| Crystal | Symmetry | Case | Theory | Result | observed |
|---|---|---|---|---|---|
| ThSi2-type USi2 | - | - | DFT-HSE06 | formation energy -0.3 eV/atom | formation enthalpy -131 kJ/mol (direct-reaction calorimetry) |
| MnIrCoPb | F-43m, cubic | - | optB88-vdW | formation energy 0.3 eV/atom | - |
| CaAs | P-62m, hexagonal | +1% strain applied along the [0001] axis | DFT-r2SCAN | lattice constant a 7.857 Å; lattice constant c 5.985 Å; density 3.580 g/cm³; mean distance to the nearest neighbour 2.778 Å; shortest distance from As to its first shell of neighbours 2.503 Å; longest distance from As to its first shell of neighbours 2.566 Å | unstrained CaAs (P-62m): a = 7.858, c = 5.921 Å (diffraction) |
| Co4Fe3Ni | P-4m2, tetragonal | - | DFT-HSE06 | magnetic moment 2.1 μB/atom | - |